Calculated properties

Experiment gives C (Fd-3m) a volume of 5.67 Å³/atom (diffraction).
Task: estimate the CHGNet 0.3.0 (machine-learned potential) result for cubic diamond (carbon).
Answer: average volume per atom 6 Å³/atom